crystal & space group & case & measured & method & remark & result \\
\hline
alpha-O₈P₂Sr₃ & - & neutral phosphorus vacancy defect, calculated in a cell of 52 atoms & - & r2SCAN & - & net spin magnetisation per cell 0.999 μ_B; largest single-site spin moment (m_max) 0.240 μ_B \\
I₃In₂Tl & - & nanosheet & - & PBEsol & - & CBM depth below vacuum 2.8 eV \\
Al₄Ba & I4/mmm & - & formation enthalpy = -28 kcal/mol (298 K) & WC & doubtful: it includes the strain energy of another functional's geometry & formation energy -0.3 eV per atom \\
ε-Ti2N & P42/mnm & neutral N vacancy, 24-atom cell, Ti-rich & - & MACE-MPA-0 (machine-learned potential) & - & E_form 0.2 eV \\
dhcp Pd & P6₃/mmc & (101̄0) surface plane, 9.5 Å thick & Pd (fcc, Fm-3m): mean surface energy = 2.1 J/m² & MEAM (force field) & - & surface energy γ 1.5 J/m2 \\
ordered W₀.₅Mo₀.₅SSe & Cm & nanosheet, N = 2 layers & W0.5Mo0.5SSe (alloy, P63/mmc): optical gap = 1.74 eV (nanostructure, UV-Vis absorbance) & HSE06@PBE & - & calculated E_g (direct) 2.046 eV \\
NaSbZn & P4/nmm & (100) surface plane, 4.4 Å thick & - & PBEsol & - & ionisation energy 3.3 eV \\
Ga2AlAs2Sb & Pmn21 & - & - & PBEsol & without LO-TO splitting & highest-frequency Γ mode without LO–TO splitting 356 cm^-1 \\